Calculated properties

Calculations on UFeGa5 in No. 123 with PBEsol yield a density of states within about 0.4 eV of the Fermi level of 0.937 states/eV per atom and a largest spin moment on one atom of 1.477 μB.
With PBEsol, we obtain for V3Cr2C2N3 in No. 160 a magnetic moment of 0.37 μB/atom.
With PBEsol, we obtain for CdSc2SiO6 in No. 146 (in the CdIn2SiO6 lattice) an electron effective mass of 0.55 m_e.
Calculations on orthorhombic GeS in Pnma (+5.4% shear strain between [010] and [001]) with r²SCAN+rVV10 yield a hole mass (harmonic mean over directions) of 0.990 m_e, a median energy of the optical transitions of 4.386 eV, an energy relative to the unstrained cell of 8.190 meV/atom and a shear stress of 2.299 GPa. Measurements on unstrained GeS (orthorhombic layered, Pnma) find a hole mass of 2.44 m_e (along c, 77 K, ARPES).
Calculations on Fe5Cd in Cmmm with MACE-MPA-0 (machine-learned potential) yield a lowest optical phonon at the zone centre (negative if imaginary) of 80.55 cm⁻¹.
With TPSSh, we obtain for Mg2PbZnTe4 in No. 6 (+1.5% uniaxial deformation along [100], cell otherwise fixed) an onset of strong absorption (10 per μm) of 2.471 eV, a reflectance at 589 nm of 28.07 %, a refractive index at 589 nm of 3.253, an extinction coefficient at 589 nm of 0.040, a refractive index at 193 nm of 1.658 and an extinction coefficient at 193 nm of 2.130.
Calculations on NiTiO3 in No. 155 ((0001) in-plane biaxial strain of -1.5%) with PBEsol (remark: not the ground state; doubtful: the gap is so narrow that the bands may be inverted) yield an electron effective mass of 1.90 m_e.
Calculations on B2 YSb with PET-MAD-S 1.6 (machine-learned potential) yield a formation energy of -0.97 eV/atom. Measurements on YSb (Fm-3m) find a formation enthalpy of -249.3 kJ/mol (powder, high-temperature direct synthesis calorimetry).
With HSE06+D3, we obtain for SO2 in No. 9 a density of 1.751 g/cm³, a mean distance to the nearest neighbour of 1.423 Å, a lattice constant a of 8.518 Å, a lattice constant b of 14.90 Å, a lattice constant c of 4.207 Å and a β of the conventional cell of 114.5 °. In the lab, SO2 (phase not stated) shows a density of 1.928 g/cm³ (82 K).
Calculations on PbGeSi3 in C2/m with MACE-MPA-0 (machine-learned potential) yield a lowest optical phonon at the zone centre (negative if imaginary) of 42.19 cm⁻¹.
Calculations on ordered TaW0.5Mo0.5Se4 in No. 187 with r²SCAN+D3(BJ) yield a volume of 21.3 Å³/atom.
Calculations on TaVNi12Ga2 in No. 139 with PBEsol yield a formation energy of -0.36 eV/atom.
Calculations on GeBr4 in No. 15 (at 8 GPa) with MACE-MPA-0+D3(BJ) (machine-learned potential) yield a volume of 25.1 Å³/atom. In the lab, GeBr4 (P21/c) at ambient pressure shows a volume of 34.68 Å³/atom (93 K, diffraction).
Calculations on PbSiAs2 in No. 122 with HSE06 yield a theoretical band gap of 0.28 eV.
Calculations on MoW6Al in No. 166 with PBEsol yield a bulk modulus of 285 GPa.
Calculations on MnPt7 in No. 166 with PBEsol yield a bulk modulus of 266 GPa.